Calculated properties

| Compound | Symmetry | System | Theory | Remark | Highest zone-center phonon [cm-1] | measured |
|---|---|---|---|---|---|---|
| InYGa | P-62m | - | PET-MAD-S 1.6 (machine-learned potential) | without LO-TO splitting | 170 | - |
| Mo$_{3}$GaC$_{2}$ | P6$_{3}$/mmc | - | PBEsol | without LO-TO splitting | 663 | - |
| LaOsSbO$_{6}$ | P312 | - | r2SCAN | without LO-TO splitting | 690 | - |
| Sc2In2C | R-3m | - | PET-OMAD-S (machine-learned potential) | without LO-TO splitting | 508 | - |
| V3NiN | Pm-3m | - | PBEsol | without LO-TO splitting | 797 | - |
| BeZn$_{3}$Te$_{3}$S | R3m | - | PBEsol | without LO-TO splitting | 443 | - |
| IrRu$_{5}$ | Cmmm | - | SevenNet-0 (machine-learned potential) | without LO-TO splitting | 169 | - |
| niccolite (nickel arsenide) | - | +1.5% biaxial strain in the (0001) plane | LDA | without LO-TO splitting | 311 | - |
| Zr$_{2}$FeIr$_{2}$CoGa$_{2}$ | P$\bar{4}$m2 | - | r2SCAN | doubtful; without LO-TO splitting | 289 | - |
| LaSb$_{2}$O$_{4}$Cl | P4/mmm | - | r2SCAN | without LO-TO splitting | 534 | - |
| AlPS2Se2 | P1 | - | MACE-MPA-0 (machine-learned potential) | without LO-TO splitting | 460 | - |
| LaCdIn | P6$_{3}$mc | - | PET-MAD-S 1.6 (machine-learned potential) | without LO-TO splitting | 148 | - |
| NbZn$_{2}$Co | P4/mmm | - | r2SCAN | without LO-TO splitting | 290 | - |
| C6H7NO3 | P21/m | at 1.5 GPa | rVV10 | without LO-TO splitting | 3178 | - |
| Mn$_{3}$Fe$_{2}$Pd | P3m1 | - | PBEsol | not the ground state; doubtful; without LO-TO splitting | 288 | - |
| Y5O7 | C2/m | - | MACE-MPA-0 (machine-learned potential) | without LO-TO splitting | 470 | - |
| Cs$_{3}$MoO$_{3}$Br$_{3}$ | R3 | - | PET-MAD-S 1.6+D3(BJ) (machine-learned potential) | without LO-TO splitting | 913 | - |
| Co2Pd3Ni3 | Pm | - | EAM (force field) | without LO-TO splitting | 262 | - |
| Nb$_{2}$VW | P4/mmm | - | HSE12s | without LO-TO splitting | 267 | - |
| SrMgAg$_{5}$ | I$\bar{4}$m2 | - | HSE06 | without LO-TO splitting | 247 | - |
| CdTiN$_{2}$ | I$\bar{4}$2d | - | MACE-MPA-0 (machine-learned potential) | without LO-TO splitting | 747 | - |
| LaPdGa | P$\bar{6}$m2 | - | PET-OMAD-S (machine-learned potential) | doubtful: it relaxed to a cell whose proportions differ from the given one's by over 8%; without LO-TO splitting | 175 | - |
| Mo3Cu | Pm-3n | - | EAM (force field) | without LO-TO splitting | 350 | - |
| NdGeSi | Cmcm | - | MACE-MPA-0 (machine-learned potential) | without LO-TO splitting | 422 | - |
| Ta2MnFeIr2Al2 | P-4m2 | - | PBEsol | without LO-TO splitting | 348 | - |
| Co$_{4}$PdPt | Cm | - | EAM (force field) | without LO-TO splitting | 279 | - |
| lithium azide (LiN$_{3}$) | R$\bar{3}$m | +2.25% shear strain between [0001] and [1-100] | PBEsol | without LO-TO splitting | 2276 | unstrained LiN3 (C2/m): highest zone-centre phonon 2092 cm⁻¹ (infrared-active asymmetric azide stretch) |
| PtTa$_{2}$O$_{6}$ | P4$_{2}$/mnm | - | PET-OMat-S (machine-learned potential) | without LO-TO splitting | 838 | - |
| Np2Rh2Sn | P4/mbm | - | PBEsol | without LO-TO splitting | 156 | - |
| LaPt4CuGa2 | C2/m | - | SevenNet-l3i5 (machine-learned potential) | without LO-TO splitting | 182 | - |
| CoAgBi6 | R-3 | - | PET-OMat-S (machine-learned potential) | without LO-TO splitting | 186 | - |
| MgIn$_{2}$P$_{2}$ | P6$_{3}$/mmc | - | PET-OMAD-S (machine-learned potential) | without LO-TO splitting | 276 | - |